DFT results

Task: estimate the r2SCAN + SOC result for Ba6AsP3 (space group R3) (remark: The undoped crystal's own electrons and holes change the coefficient by 10 μV/K or more up to 10¹⁸ per cm³ at 900 K, and the second set's often at heavier doping and lower temperature too. Those values hang on the gap, and on giving electrons and holes the same relaxation time. r2SCAN usually makes a gap too narrow. HSE06 gives these bands a gap of 1.43 eV).
Answer: undoped conductivity over relaxation time (900 K) 0.012 ×10¹⁸ per Ω m s

Q: What does HSE06 + SOC give for p-type conduction in Cs2P3 (cesium phosphide) (space group Fmmm)?
A: The Seebeck coefficient at 900 K (doping 1e+18 per cm³) is 655 μV/K, the Seebeck coefficient at 900 K (doping 1e+19 per cm³) is 460 μV/K, the Seebeck coefficient at 900 K (doping 1e+20 per cm³) is 269 μV/K and the Seebeck coefficient at 900 K (doping 1e+21 per cm³) is 114 μV/K.

Q: What does r2SCAN + SOC give for electron carriers in SnCu2SeS2 (space group Cmc2_1) (remark: The undoped crystal's own electrons and holes change the coefficient by 10 μV/K or more up to 10¹⁸ per cm³ at 300 K, up to 10¹⁹ at 600 K and up to 10²⁰ at 900 K, and the second set's often at heavier doping and lower temperature too. Those values hang on the gap, and on giving electrons and holes the same relaxation time. r2SCAN usually makes a gap too narrow. HSE06 gives these bands a gap of 0.60 eV)?
A: The highest power factor over relaxation time (300 K) is 11 ×10¹⁰ W/(m K² s), the highest power factor over relaxation time (600 K) is 26 ×10¹⁰ W/(m K² s) and the highest power factor over relaxation time (900 K) is 33 ×10¹⁰ W/(m K² s).

Q: What does r2SCAN + SOC give for electron carriers in Sr2ScGaS5 (strontium scandium gallium sulfide) (space group Cmc2_1)?
A: The Seebeck coefficient at 900 K (doping 1e+18 per cm³) is -635 μV/K, the Seebeck coefficient at 900 K (doping 1e+19 per cm³) is -437 μV/K, the Seebeck coefficient at 900 K (doping 1e+20 per cm³) is -245 μV/K and the Seebeck coefficient at 900 K (doping 1e+21 per cm³) is -84 μV/K.

Task: estimate the r²SCAN result for GaNbF6 (space group R-3) (remark: has imaginary modes; without LO-TO splitting).
Answer: highest zone-center phonon frequency 659 cm-1

Q: What does r2SCAN+U give for VP2O7 (space group Fdd2)?
A: The rms displacement along one axis at 0 K (V) is 0.042 Å, the rms displacement along one axis at 0 K (P) is 0.041 Å and the rms displacement along one axis at 0 K (O) is 0.062 Å.

Task: estimate the r²SCAN result for AgB2S4O16 (space group P-1).
Answer: mean phonon frequency (Ag) 136 cm-1, mean phonon frequency (B) 814 cm-1, mean phonon frequency (S) 678 cm-1 and mean phonon frequency (O) 542 cm-1

Task: estimate the r2SCAN+U and HSE06 result for olivine MnMgGeO4.
Answer: static dielectric constant 8.6

Q: What does HSE06 + SOC give for p-type conduction in AlMgLa3SrO8 (space group Amm2)?
A: The Seebeck coefficient at 300 K (doping 1e+18 per cm³) is 694 μV/K, the Seebeck coefficient at 300 K (doping 1e+19 per cm³) is 496 μV/K, the Seebeck coefficient at 300 K (doping 1e+20 per cm³) is 300 μV/K and the Seebeck coefficient at 300 K (doping 1e+21 per cm³) is 116 μV/K.

Q: What does HSE06 + SOC give for chalcopyrite GaAlAs2 (space group I-42d)?
A: The undoped Seebeck coefficient with scattering by density of states (900 K) is -97 μV/K.

Task: estimate the r²SCAN result for kyawthuite (bismuth antimonate) (space group C2/c).
Answer: mean linear thermal expansion at 300 K 8.5 ppm/K, mean linear thermal expansion from 300 to 1000 K 9.9 ppm/K, fully quasi harmonic thermal expansion at 300 K 8.9 ppm/K, mean Gruneisen parameter at 300 K 0.85, thermal pressure at 300 K 2.1 MPa/K and zero point swelling 0.73 % of volume

Task: estimate the r2SCAN+rVV10 result for In2VTe4 (indium vanadium telluride) (space group P-3m1) (at 600 K).
Answer: lattice thermal conductivity (a) 3.7 W/(m K), lattice thermal conductivity (b) 3.7 W/(m K) and lattice thermal conductivity (c) 0.56 W/(m K)

Task: estimate the r²SCAN result for UVSe3 (uranium vanadium selenide) (space group Pnma).
Answer: rms displacement along one axis at 0 K (U) 0.033 Å, rms displacement along one axis at 0 K (V) 0.046 Å and rms displacement along one axis at 0 K (Se) 0.042 Å

Task: estimate the r2SCAN+U+rVV10 and HSE06 result for MoN2F5 (space group Immm).
Answer: electronic permittivity 2.14, ionic permittivity 2.28, refractive index 1.46, birefringence 0.034, reflectance below the gap 0.035 and electronic polarisability 8.44 Å³ per formula unit

Task: estimate the r²SCAN result for Zn5TeSe4 (space group R3m).
Answer: largest longitudinal e 0.06 C/m², largest longitudinal d 0.7 pC/N, largest shear d 1.1 pC/N, size of hydrostatic d 0.4 pC/N, largest longitudinal g 7.5 mV m/N and largest thickness coupling k2 0.0 %

Task: estimate the r²SCAN result for Y7ScO12 (space group C2/c) (at 600 K).
Answer: frequency below which heat is carried (50%) 68 cm-1 and frequency below which heat is carried (90%) 141 cm-1

Task: estimate the r²SCAN result for Al2MgSiN4 (space group I-42m).
Answer: rms displacement along one axis at 298 K (Mg) 0.065 Å, rms displacement along one axis at 298 K (Al) 0.056 Å, rms displacement along one axis at 298 K (Si) 0.051 Å and rms displacement along one axis at 298 K (N) 0.060 Å

Q: What does r2SCAN+U give for MgFeSn2O6 (magnesium iron tin oxide) (space group P1) (at 300 K)?
A: The lattice thermal conductivity within one 100 nm grain (a) is 5.5 W/(m K), the lattice thermal conductivity within one 100 nm grain (b) is 5.5 W/(m K) and the lattice thermal conductivity within one 100 nm grain (c) is 4.7 W/(m K).

Task: estimate the r2SCAN + SOC result for Hf2ZrNi4Bi2Sb2 (space group I-42m) (remark: The undoped crystal's own electrons and holes change the coefficient by 10 μV/K or more up to 10¹⁸ per cm³ at 600 K and up to 10¹⁹ at 900 K, and the second set's often at heavier doping and lower temperature too. Those values, of which some even have their sign reversed, hang on the gap, and on giving electrons and holes the same relaxation time. HSE06 gives these bands a gap of 0.61 eV).
Answer: undoped carriers of each sign (300 K) 5.2e+14 per cm³, undoped carriers of each sign (600 K) 4.5e+17 per cm³ and undoped carriers of each sign (900 K) 6.4e+18 per cm³

Q: What does r2SCAN+U give for Na6MnCl8 (sodium manganese chloride) (space group Fm-3m)?
A: The net magnetic moment is 0.00 μB/atom.

Q: What does r²SCAN give for intermetallic Sc2MgRh4Ga (space group P4/mmm)?
A: The resistivity rise at 300 K is 0.37 % per K, the resistivity at 77 K is 1.1 μΩ cm, the resistivity of 8nm wire along best of three axes at 300 K is 22 μΩ cm, the current weighted mean free path at 300 K is 22 nm, the Drude lifetime at 300 K is 32 fs and the electronic thermal conductivity by Wiedemann Franz at 300 K is 93 W/(m K).

Task: estimate the r²SCAN result for UAsSe (space group P4/nmm).
Answer: volume 23.1 Å³/atom
Experiment gives it a volume of 22.11 Å³/atom (diffraction).

Task: estimate the r2SCAN+rVV10 and r2SCAN result for Ge8Te7Se (space group R3m).
Answer: mean electronic permittivity 34.89

Q: What does r²SCAN give for Cs2U3O8(TeO3)2 (space group P-1)?
A: The electronic permittivity is 3.47, the refractive index is 1.86, the birefringence is 0.321, the reflectance below the gap is 0.091, the electronic polarisability is 44.7 Å³ per formula unit and the highest polar longitudinal frequency is 909 cm-1.